compound & symmetry & case & method & remark & result & experiment \\
\hline
NiCo$_{5}$Pd$_{2}$ & P3m1 & - & MACE-MPA-0 (machine-learned potential) & - & min. optical phonon freq. at Γ (imag. as negative) 43.55 cm-1 & - \\
K$_{2}$TaNbO$_{6}$ & R3m & -4.5% biaxial strain parallel to (11-20) & DFT-r2SCAN & - & calculated energy band gap 2.59 eV & unstrained KTa0.5Nb0.5O3 (alloy): band gap 3.6 eV \\
CuAl & Pm-3m & - & MACE-MPA-0 (machine-learned potential) & - & elastic stiffness constant C$_{11}$ 105.9 GPa; elastic stiffness constant C$_{12}$ 118.8 GPa; elastic stiffness constant C$_{44}$ 59.90 GPa & - \\
Pt$_{3}$PdGeSi$_{3}$ & Pm & +2% [010] uniaxial strain & rSCAN & - & DOS within ~0.2 eV of E$_{F}$ 0.229 states/eV per atom & - \\
MnNiSe$_{2}$ & R3m & at the lattice parameters of MnNiTe$_{2}$ & rev-vdW-DF2 & - & DOS within ~0.2 eV of E$_{F}$ 0.559 states/eV per atom; Fermi velocity averaged over the Fermi surface 3.003 10⁵ m/s; spin polarization ratio near the Fermi energy 56.63 %; max. atomic spin moment m$_{s}$ 3.310 μ_B & - \\
Y2AgCuCl8 & P-4 & - & DFT-PBEsol & - & enthalpy of formation -1.65 eV atom⁻¹ & - \\
Pb3Hg2S5 & C2/m & - & DFT-PBEsol & - & volume per atom 23.5 Å³/atom & - \\
Li4SnH4 & I4/m & - & DFT (LDA) & - & DOS within ~0.2 eV of E$_{F}$ 0.157 states/eV per atom & - \\
InGa2N3 & I-4m2 & -1% uniaxial strain along [001] & PBE0@PBE & - & calculated energy band gap 2.46 eV & - \\
rutile titanium(IV) oxide & - & - & DFT-PBE & - & relative permittivity ε$_{r}$ (electronic contribution, averaged over directions) 7.732; zero-frequency electronic refractive index (directional average) 2.781 & electronic permittivity 7.3 (rutile, square of refractive index), refractive index 2.62 (rutile, smaller of the two principal indices) \\
WP (tungsten monophosphide) & P-6m2 & - & DFT-r2SCAN & - & DOS within ~0.2 eV of E$_{F}$ 0.367 states/eV per atom; Fermi velocity averaged over the Fermi surface 6.963 10⁵ m/s & - \\
PbZrO$_{2}$Se & P4/mmm & P = 12 GPa & PBE0 & - & calculated energy band gap 1.97 eV & - \\
spinel cadmium selenochromite & - & - & DFT-r2SCAN & - & bulk modulus B$_{0}$ 74 GPa & bulk modulus 81 GPa (powder, 300 K, synchrotron XRD in helium) \\
Ca$_{2}$Au$_{2}$Pb & P4/mbm & +1% [110] uniaxial strain & MACE-MPA-0 (machine-learned potential) & - & volume per atom 25.8 Å³/atom & unstrained Ca2Au2Pb (P4/mbm): volume 24.72 Å³/atom (293 K, diffraction) \\
TaTiC$_{2}$ & P4/mmm & - & DFT-PBE & - & DOS within ~0.2 eV of E$_{F}$ 0.294 states/eV per atom; Fermi velocity averaged over the Fermi surface 7.018 10⁵ m/s & - \\
Li$_{3}$As (trilithium arsenide) & I4/mmm & at the lattice parameters of Li$_{3}$Sb & PET-OMAD-S (machine-learned potential) & without LO-TO splitting & top zone-centre optical mode 307 cm-1 & - \\
PtS2 & P-3m1 & +1.6% uniaxial strain along [1-100] & PET-MAD-S 1.6+D3(BJ) (machine-learned potential) & doubtful: it relaxed to a cell whose proportions differ from the given one's by over 8% & min. optical phonon freq. at Γ (imag. as negative) 300.6 cm-1 & - \\
wurtzite SnC & P63mc & - & GW (G0W0 from PBE) & - & calculated energy band gap 1.50 eV & - \\
GaRu$_{2}$Al & Fm-3m & at the lattice parameters of GaNi$_{2}$Al & PET-OMat-S (machine-learned potential) & - & bulk modulus B$_{0}$ 347 GPa & - \\
ScTaO$_{4}$ (scandium orthotantalate) & Pc & +2% biaxial strain parallel to (010) & SevenNet-0 (machine-learned potential) & - & volume per atom 11.5 Å³/atom & - \\
Ge4SSeTe2 & Pm, no. 6 & (010)-plane biaxial strain: -1.5%, cell clamped out of plane & DFT-HSE06 & - & calculated energy band gap 0.29 eV & - \\
GaAl$_{2}$Sb$_{3}$ & I-4m2 & -1% [001] uniaxial strain & MACE-MPA-0 (machine-learned potential) & - & energy relative to the unstrained structure 0.418 meV atom⁻¹; uniaxial stress σ (positive in tension) -0.445 GPa & - \\
Al2PBi & R-3m & - & DFT-PBEsol & - & min. optical phonon freq. at Γ (imag. as negative) 84.06 cm-1 & - \\
Ag$_{2}$Mg$_{2}$CS & P4mm & - & HSE06@PBE & - & calculated energy band gap 1.12 eV & - \\
HfZrGe2O8 & P2 & - & DFT-r2SCAN & - & volume per atom 12.2 Å³/atom & - \\
HgMg$_{3}$S$_{2}$Te$_{2}$ & P3m1 & - & PET-OMat-S (machine-learned potential) & - & Hill-averaged shear modulus G$_{H}$ 12.92 GPa; Young's modulus (Voigt–Reuss–Hill average) 34.98 GPa; elastic stiffness constant C$_{11}$ 57.68 GPa; elastic stiffness constant C$_{12}$ 32.72 GPa; elastic stiffness constant C$_{13}$ 27.63 GPa; elastic stiffness constant C$_{33}$ 67.72 GPa & - \\
KNbSe$_{3}$ & R3m & - & revPBE & - & enthalpy of formation -0.76 eV atom⁻¹ & - \\
InSb$_{5}$Al$_{2}$N$_{8}$ & I-4m2 & - & DFT (LDA) & - & DOS within ~0.4 eV of E$_{F}$ 0.430 states/eV per atom & - \\
Ge$_{2}$Si$_{3}$ & C2/m & +1.2% biaxial strain parallel to (001) & RPBE & - & calculated energy band gap 0.43 eV & - \\
NbN (niobium(III) nitride) & Fm-3m & - & DFT-r2SCAN & doubtful: it includes the strain energy of another functional's geometry & enthalpy of formation -1.11 eV atom⁻¹ & NbN (ε, hexagonal, P63/mmc): formation enthalpy -234 kJ/mol, or -1.21 eV/atom \\
B1 indium mononitride & - & - & DFT-PBE & doubtful & DOS within ~0.2 eV of E$_{F}$ 0.016 states/eV per atom & - \\
PbB$_{2}$SiO$_{6}$ & R-3 & - & DFT-PBEsol & - & mass density 5.652 g/cm³; mean nearest-neighbour (NN) spacing 1.539 angstrom; lattice parameter a 4.706 angstrom; lattice parameter c 16.21 angstrom; average distance from the Si site to its 6 nearest neighbors 1.790 angstrom & - \\